DFT results

Compound  Space group  System  Functional  Remark  Result  observed
VFeNi2  P4/mmm  -0.5% biaxial strain in the (001) plane  r²SCAN  doubtful  net magnetic moment 0.22 μB per atom  -
Br2 Ge1 Se1 Sr4  P2/m  -  HSE06  -  calculated band gap 0.49 eV  -
Ga1 O12 Sc3 Y4  P-1  -  r²SCAN  -  volume 12.0 Å³ per atom  -
alpha-V2O5  -  shear strain of +1.5% between the [001] and [010] directions  r²SCAN  -  hole mass (harmonic mean over directions) 2.529 m_e; energy relative to the unstrained cell 0.352 meV/atom; shear stress 0.599 GPa  -
CaLa2ZrO6  R-3  -  PBEsol  -  formation energy -3.44 eV per atom  -
chalcopyrite MgGeAs2  -  -  GLLB-SC  -  calculated smallest direct gap 1.630 eV  -
SrCaO2  P-3m1  P-3m1 order with 12% unlike pairs  MACE-MPA-0 (machine-learned potential)  -  volume 15.9 Å³ per atom  -
C18H10O4  P-1  -  LDA  doubtful: it includes the strain energy of another functional's geometry  formation energy -0.22 eV per atom  -
Pd7 W1  I4/mmm  under an applied pressure of 4.5 GPa  PBEsol  -  density of states within about 0.2 eV of the Fermi level 0.719 states/eV per atom  -
Mg1 S1 Se1 Zn1  P2/m  -  vdW-DF3-opt1  -  calculated band gap 0.00 eV  -
Ag1 Cs1 F6  R-3  -  PBEsol  -  calculated band gap 1.74 eV  -
In3 Ti2  P4/m  -  PBEsol  -  calculated band gap 0.00 eV  -
Cr1 S1  P6_3/mmc  -  r²SCAN  not the ground state; doubtful  density of states within about 0.2 eV of the Fermi level 0.427 states/eV per atom  -
F6 N1 O2 Sb1  Cmmm  under an applied pressure of 2 GPa  HSE06+D3  -  lattice constant a 6.798 Å; lattice constant c 5.545 Å; density 3.671 g/cm³; mean distance to the nearest neighbour 1.659 Å; shortest distance from Sb to its first shell of neighbours 1.882 Å; longest distance from Sb to its first shell of neighbours 1.895 Å  F6 N1 O2 Sb1 (Cmmm): a = 6.812, b = 7.352, c = 5.566 Å (150 K, X-ray diffraction, on the paper's own axes)
Bi4 Br1 Cl1 La2 O8  I4/mmm  -  MACE-MPA-0 (machine-learned potential)  -  lowest optical phonon at the zone centre (negative if imaginary) 25.31 cm⁻¹  -
Mg1 S3 Te1 Zn3  R3m  -  PET-OMat-S (machine-learned potential)  -  shear modulus (Hill average) 26.80 GPa; Young's modulus (Hill average) 69.08 GPa; elastic constant C11 90.86 GPa; elastic constant C12 34.08 GPa; elastic constant C13 31.91 GPa; elastic constant C33 114.7 GPa  -
Al3 Ga1 In3 P7  R3m  (0001) in-plane biaxial strain of +2%, no out-of-plane cell relaxation  PBEsol  -  hole mass (harmonic mean over directions) 0.251 m_e; energy relative to the unstrained cell 9.779 meV/atom; mean in-plane stress, positive in tension 3.396 GPa  -
TiMoCo  P3m1  -  MACE-MPA-0 (machine-learned potential)  -  formation energy 0.07 eV per atom  -
Ca8 Pd1  Fm-3m  -  PBEsol  -  lowest optical phonon at the zone centre (negative if imaginary) 65.25 cm⁻¹  -
H1 Lu1 Se1  P-6m2  -  PBEsol  -  formation energy -1.43 eV per atom  -
Sr6CSCl6  P4/mmm  -  PBEsol  -  elastic constant C44 14.04 GPa; Poisson's ratio (Hill average) 0.260; longitudinal speed of sound in a polycrystal 4.550 km/s; transverse speed of sound in a polycrystal 2.592 km/s; elastic Debye temperature 281.5 K  -
Ge2 Ir1 Ni1  P2_1/c  -1.5% biaxial strain parallel to (001)  PBEsol  -  volume 14.1 Å³ per atom  -
GaAsO3  R3m  -  PBEsol  doubtful: the cell is unstable against strain in DFT  elastic constant C11 218.8 GPa; elastic constant C12 125.4 GPa; elastic constant C13 33.27 GPa; elastic constant C33 131.4 GPa; elastic constant C44 8.79 GPa  -
In1 N1 Sc1 Y2  P4/mmm  -  WC  -  volume 20.2 Å³ per atom  -
Ge1 S2  P2_1/c  in the unit cell of SiS2  PBEsol  -  mean electron effective mass 0.85 electron masses  -
Ca3 Cu2 P4 Zn2  P-3m1  -  PBEsol  -  volume 18.2 Å³ per atom  volume = 18.71 Å³/atom (diffraction)
Ba2 Co1 O6 Os1  Fm-3m  -  MACE-MPA-0 (machine-learned potential)  not the ground state  bulk modulus 105 GPa  -
chalcopyrite ZnSiAs2  I-42d  -  HSE06  -  volume 21.6 Å³ per atom  -
Al1 Au5 Ni1 Ru1  Pmm2  -  PBEsol  -  volume 15.4 Å³ per atom  -
Br3 Cs1 Sn1  P4/mbm  -  PBEsol  -  volume 37.9 Å³ per atom  -
Au6 Ba2 In1 Tl5  Pm  -  PBEsol  -  calculated band gap 0.00 eV  -
Hf3 S1 Se1 Te4  P3m1  -0.8% biaxial strain parallel to (0001)  HSE06+D3(BJ)  -  calculated band gap 0.00 eV  -